At the r²SCAN+D3(BJ) level, a sheet of ordered MoS1.25Se0.25Te0.5 in Cm (2 layers) shows a calculated energy band gap of 0.67 eV.
According to r2SCAN meta-GGA, AlCrB3(0 1 0) in Cm (8.8 Å film) (remark: doubtful) has an electron work function of 4.36 eV.
At the DFT (PBE) level, NaKHCl in I-4m2 (remark: doubtful: it includes the strain energy of another functional's geometry) shows an excess enthalpy over a mechanical mixture of P4/mmm NaKCl2 and P4/mmm NaKH2 of 28.82 meV/atom.
At the DFT (PBE) level, Mo2Ta2CN(1 0 0) in I-4m2 (4.3 Å film) shows an electron work function of 3.66 eV.
According to DFT (PBEsol), SiGe2S6 in C2 has a density of 3.063 g/cm3, an avg. NN distance r_NN of 2.182 angstrom, an a of 9.835 angstrom, a b-axis lattice constant of 5.864 angstrom, a length of lattice vector c of 6.876 angstrom and an interaxial angle β in the conventional cell of 91.06 deg.
At the DFT (PBE) level, TaTiSi4(0 1 0) in P2/c (8.6 Å film) shows a density of states N(E) averaged over approximately E_F ± 0.2 eV of 0.666 states/eV per atom.
At the PET-OMat-S (machine-learned potential) level, neutral v_{Ge} in SnHfGe2O8 in C222 (36-atom cell, from the pure elements) shows a formation enthalpy of 9.89 eV.
At the DFT (PBE) level, a neutral Pd-on-As antisite in Pd5InAs in P4/mmm (28-atom cell) (remark: doubtful) shows a density of states N(E) averaged over approximately E_F ± 0.4 eV of 0.469 states/eV per atom.
According to DFT (PBEsol), Al7Co(0 1 0) in C2/m (4.3 Å film) (remark: doubtful) has a density of states N(E) averaged over approximately E_F ± 0.2 eV of 0.739 states/eV per atom.
According to DFT (PBEsol), Ta_{Nb} (next to 2 C and 4 N) in WNb2CN2 in Amm2 (1 in 10) has a density of states N(E) averaged over approximately E_F ± 0.4 eV of 0.173 states/eV per atom.
At the HSE06 hybrid DFT level, ScKO2(11-20) in R-3m (6.4 Å film) shows an ionization potential (IP) of 4.94 eV.
At the DFT (PBE) level, Al9Ir2 in P21/c shows an a of 6.398 angstrom, a b-axis lattice constant of 6.472 angstrom, a length of lattice vector c of 8.765 angstrom, a density of 5.762 g/cm3, an avg. NN distance r_NN of 2.539 angstrom and an interaxial angle β in the conventional cell of 95.02 deg. In the lab, it shows a = 6.378 Å (X-ray diffraction, on the paper's own axes).
At the r2SCAN meta-GGA level, neutral In_{i} in AlInO3 in R3m (35-atom cell) shows a largest atomic spin magnetic moment of 0.065 Bohr magnetons.
At the DFT (PBE) level, neutral S_{i} in MnS (manganese(II) sulfide) in I-4m2 (32-atom cell, Mn-rich) shows a formation enthalpy of 2.78 eV.
According to PBE+D3(BJ), C_{N} (site 3 of 8) in ordered Ge0.5Si2.5N4 in Pm (1 in 16) (remark: doubtful) has a total spin magnetic moment of the cell of 1 Bohr magnetons.
According to LAK, neutral v_{Al} in AlNa3P2 in C2/c (24-atom cell) has a total spin magnetic moment of the cell of 3 Bohr magnetons and a largest atomic spin magnetic moment of 0.296 Bohr magnetons.